Calculated properties

Compound, Space group, Theory, Result, lab value
beta-Ga2Se3, Cc, r2SCAN, static dielectric constant 10.5, -
trigonal TiSeS, P-3m1, r2SCAN+rVV10, enthalpy of formation -1.41 eV per atom, -
monoclinic Na2ZnSiO4, Pc, r2SCAN, cell volume per atom 12.5 A^3/atom, volume 12.51 Å³/atom (diffraction)
cubic Ra2LuPaO6, Fm-3m, r2SCAN, magnetic moment per atom 0.00 μB/atom, -
hexagonal BaPdAs, P-6m2, r2SCAN+rVV10, cell volume per atom 25.8 A^3/atom, -
monoclinic ScTeI, P2_1/m, r2SCAN+D4, enthalpy of formation -1.43 eV per atom, -
HfTi4N5, R-3m, LDA, 1/α at 30.4 nm (TDDFT) 7.4 nm; 1/α at 58.4 nm (TDDFT) 5.5 nm; R(30.4 nm) from TDDFT 2.63 %; R(58.4 nm) from TDDFT 22.8 %, -
tetragonal Na2CdSiO4, I-42m, "PBEsol, with the gap widened to HSE06's", ion-clamped dielectric constant (E_g increased to the HSE06 value) 2.7; static relative permittivity ε_r with the bandgap opened to match HSE06 5.7, -
rock-salt CoO, Fm-3m, r2SCAN, enthalpy of formation -1.07 eV per atom, "formation enthalpy -239.3 kJ/mol (cubic, 298 K)"
tetragonal RbNa2BN2, I4/mmm, r2SCAN, magnetic moment per atom 0.00 μB/atom, -
monoclinic LiBaCoH6, Cm, HSE06, calculated E_g 4.30 eV, -
orthorhombic Cs2LuF5, Imm2, r2SCAN, enthalpy of formation -3.65 eV per atom, -